| Compound | Symmetry | System | Theory | Remark | Result | experiment |
|---|---|---|---|---|---|---|
| BeSi6C6 | P-3m1 | (11-20) surface | r2SCAN | - | specific surface energy 2.89 J m⁻² | - |
| Ca5Sm2Rh | R-3m | - | PBEsol | - | D_calc 3.43 g/cm³; D(EF) 1.30 per eV per atom | - |
| rock-salt NiO | - | temperature: 300, grain: 20 | Boltzmann equation in PET-OMat, on a structure that the potential relaxed and DFT didn't | without scattering by spins | κph,b (300 K, MLIP + BTE) 33.47 W m⁻¹ K⁻¹; lattice thermal conductivity κL in the c direction at room temperature from the phonon BTE with a machine learning interatomic potential 33.47 W m⁻¹ K⁻¹; orientationally averaged lattice thermal conductivity κ_lat with grain-boundary scattering (d = 20 nm, T = 300 K, ML potential, BTE) 8.60 W m⁻¹ K⁻¹ | thermal conductivity 30 W/(m K) (300 K) |
| PbSe | I41/amd | - | HSE06 with spin-orbit coupling where it matters, at 300 K | - | density of states effective mass for electrons mde with the HSE06 hybrid functional 0.45 m_e | - |
| Li3MgZrNb3W4O24 | Pmm2 | - | r2SCAN | - | cell volume per atom 11.4 A^3/atom | - |
| (001) BaIr2P2 surface | I4/mmm | - | r2SCAN | - | specific surface energy 0.67 J m⁻² | - |
| (11-28) ordered W0.5Mo0.5Se2 surface | P-6m2 | - | r2SCAN+rVV10 | - | specific surface energy 1.03 J m⁻² | - |
| ErNiZnSi2 | I-4m2 | - | r2SCAN | - | cell volume per atom 15.4 A^3/atom | - |
| Pb3WO6 | R3 | - | HSE06 | - | E_form -1.49 eV/atom | - |
| AgMgBeAlTe4 | I-4 | carriers: holes | PBEsol, with HSE06's band energies | - | mobility of holes along the most favourable axis, computed using full matrix elements 120 cm²/(V s); μp in the basal plane of a uniaxial (tetragonal, trigonal or hexagonal) crystal 110 cm²/(V s); μp ∥ c (uniaxial crystal) 120 cm²/(V s); hole weighted mobility μw (mobility × DOS mass^(3/2)) 67 cm²/(V s); hole transport relaxation time τh 41 fs; absolute value of the Seebeck coefficient S at p = 10¹⁸ cm⁻³ (p-type, same model) 430 μV/K | - |
| CdGa2GeAs4 | I-42m | - | HSE06 | - | theoretical direct band gap 0.91 eV | - |
| MgHfTiZnAl4 | Pmm2 | - | r2SCAN, harmonic | - | r2SCAN frequency of the lowest optical mode at Γ (negative values denote imaginary frequencies) 125 cm^-1; r2SCAN wavenumber of the highest optical mode at Γ excluding the non-analytical term 349 cm^-1; lowest r2SCAN vibrational frequency among modes that double the unit cell (negative for an imaginary mode) 69 cm^-1; r2SCAN imaginary soft-mode frequency (most negative value, 0 if none) 0 cm^-1; upper limit of the r2SCAN phonon spectrum 364 cm^-1; r²SCAN mean phonon frequency 230 cm^-1 | - |
| CuNb3O8 | P-1 | - | r2SCAN, harmonic | - | r2SCAN frequency of the lowest optical mode at Γ (negative values denote imaginary frequencies) 28 cm^-1; r2SCAN wavenumber of the highest optical mode at Γ excluding the non-analytical term 977 cm^-1; lowest r2SCAN vibrational frequency among modes that double the unit cell (negative for an imaginary mode) 13 cm^-1; r2SCAN imaginary soft-mode frequency (most negative value, 0 if none) 0 cm^-1; upper limit of the r2SCAN phonon spectrum 1004 cm^-1; r²SCAN mean phonon frequency 366 cm^-1 | - |
| NaInTe2 | I-42d | temperature: 300, bands: hse06, carriers: electrons, doping: 19 | strained cells' stresses (r2SCAN+rVV10) | - | P-wave modulus M as provided to AMSET 27 GPa | - |
| Be3InPS3 | R3m | - | r2SCAN+rVV10 | - | D_calc 3.26 g/cm³; energy above the lowest-energy combination of other phases 173 meV atom⁻¹; crystal binding energy relative to isolated atoms 4.23 eV/atom | - |
| Sc3TaC2N2 | R-3m | gap: HSE06, wavelength: 248, period: 100, width: 30, height: 150 | an index that was given by hand | a lower bound, with an index that was given by hand | wire-grid PER at 248 nm 66.1 dB | - |
| MgGaSiN3 | Cc | - | r2SCAN | - | maximum electromechanical coupling coefficient k_t² 6.9 %; maximum longitudinal piezoelectric strain coefficient 5.9 pC/N; maximum longitudinal piezoelectric stress coefficient 1.50 C/m²; maximum effective transverse piezoelectric coefficient e31,f 1.08 C/m²; highest longitudinal piezoelectric g constant 58.6 mV m/N; maximum energy harvesting figure of merit e31,f²/ε 12.2 GPa | - |
| Li2PdSi | P63/mmc | - | r2SCAN | - | modulus of rigidity (G) 13 GPa; modulus of elasticity in tension 37 GPa | - |
| Pb2Pt3O8 | R-3m | - | r2SCAN | - | K0 88 GPa | - |
| defect chalcopyrite HgGa2Se4 | - | - | DD-r2SCANH with spin-orbit coupling | - | offset of the lowest direct gap above the band gap computed with DD-r²SCANH 0.00 eV | - |
| TiNb2 | P-3m1 | - | r2SCAN | - | superconducting gap variation across the Fermi surface (r2SCAN, SOC-corrected where applicable) 20 %; intrinsic London penetration depth from r²SCAN, with any correction for spin-orbit coupling 63 nm; ξ0 (clean limit, r2SCAN + any SOC correction) 17 nm; product λ⟨ω²⟩ of EPC constant and mean square phonon frequency in r2SCAN, with any SOC correction 303 meV²; logarithmic average phonon frequency ω_log in r2SCAN, including any spin-orbit correction 14.2 meV | - |
| MgTi3N4 | Pm-3m | - | r2SCAN, from the optical spectrum | - | Drude plasma frequency 5.59 eV | - |
| (01-12) FeAuO2 surface | R-3m | - | r2SCAN+U | - | VBM depth below vacuum 5.07 eV | - |
| Ca2Al3Zr16N21 | R3m | - | r2SCAN | - | cell volume per atom 12.1 A^3/atom | - |